Computed values

Crystal & Space group & Case & lab value & Functional & Remark & Result \\
\hline
tetragonal InSn2Br5 & I4/mcm, no. 140 & - & - & r2SCAN+rVV10 & - & shear modulus 11 GPa; Young's modulus 27 GPa \\
Bi3Cu4ScW8O32 & P-1 & - & - & HSE06 & - & volume 13.1 Å³/atom \\
orthorhombic Pb5Bi3 & Amm2, no. 38 & - & - & r2SCAN+rVV10 & - & magnetic moment 0.00 μB/atom \\
(210) cubic GeAs4S8 surface & F-43m, no. 216 & - & - & r2SCAN+rVV10 & - & surface energy 0.21 J/m2 \\
Sc4As3 & I-43d & - & - & r2SCAN & - & formation energy -1.35 eV/atom \\
epsilon-InSe & P-6m2 & - & - & HSE06 with spin-orbit coupling & - & share of Rashba's pattern in the conduction edge's spins in HSE06 0.00 %; valley splitting of the valence edge in HSE06 0.000 meV; excess of the least direct gap over the band gap with spin-orbit coupling in HSE06 0.00 eV \\
orthorhombic Y3Ag4Al4 & Immm, no. 71 & - & - & r2SCAN & - & formation energy -0.39 eV/atom \\
orthorhombic Y3HgSe2 & Immm, no. 71 & - & - & r2SCAN+rVV10 & - & magnetic moment 0.00 μB/atom \\
(10-11) rhombohedral UCo5 surface & R-3m, no. 166 & - & - & r2SCAN & - & adsorption energy of H by r2SCAN -0.93 eV; adsorption energy of S by r2SCAN -3.03 eV; adsorption energy of H less that of S by r2SCAN 2.10 eV \\
orthorhombic Ga16Mo7O42(SO6) & Fmmm, no. 69 & (100) surface & - & r2SCAN & may be polar & surface energy 0.75 J/m2 \\
tetragonal ZnF2 & - & no spin & ZnF2 (P42/mnm): cohesive energy 244.8 kcal/mol (298 K, atomization enthalpy); ZnF2 (rutile, P42/mnm): density 4.96 g/cm³ (X-ray) & r2SCAN+rVV10 & - & density 5.02 g/cm³; cohesive energy 3.77 eV/atom \\
monoclinic RuSbS & P21/c, no. 14 & - & - & r2SCAN+rVV10 & - & formation energy -0.55 eV/atom \\
orthorhombic DyNiRh & Imma, no. 74 & - & - & r2SCAN & - & shear modulus 52 GPa; Young's modulus 140 GPa \\
(110) cubic Ta2NbIr surface & Fm-3m, no. 225 & - & - & r2SCAN & - & work function 4.60 eV \\
orthorhombic ZnAu2AlF7 & Imma, no. 74 & - & - & HSE06 & - & calculated least direct gap 1.63 eV \\
Ca2TiPt7As2P & I-4m2 & - & - & r2SCAN & - & shear modulus 49 GPa; Young's modulus 133 GPa \\
tetragonal CaNi2As2 & I4/mmm, no. 139 & - & - & r2SCAN & - & volume 16.3 Å³/atom \\
monoclinic CaAlF5 & P21/c, no. 14 & - & - & r2SCAN & - & calculated least direct gap 8.22 eV \\
Fe3Ir4 & I4/mmm & neutral Fe vacancy, Fe-rich & - & r2SCAN & - & formation energy 1.75 eV \\
PbZrO3 & I4/m & - & - & HSE06 & - & calculated band gap 3.46 eV \\
ZnTiNb2O8 & C2/c & - & - & r2SCAN+rVV10, without spin-orbit coupling, over all directions & - & electron effective mass 3.69 m_e \\
tetragonal Ag2CdGeSe4 & I-4, no. 82 & neutral selenium monovacancy & - & r2SCAN+rVV10 & - & change of the net moment by a vacancy 0.00 μB \\
hexagonal Al5C3N & P63mc, no. 186 & - & Al5C3N (alloy, P63/mmc): band gap 2.2 eV & HSE06 & - & calculated band gap 1.61 eV \\
YZrNi2 & P21/m & - & - & r2SCAN & - & spin polarisation of the current, negative for the minority spin 0.00 %; lowest plasma frequency of any direction 2.62 eV; highest plasma frequency of any direction 3.56 eV; resistivity times mean free path 16.7 10⁻¹⁶ Ω m²; resistivity times mean free path, along the best axis 14.2 10⁻¹⁶ Ω m²; resistivity times mean free path, along the worst axis 21.7 10⁻¹⁶ Ω m² \\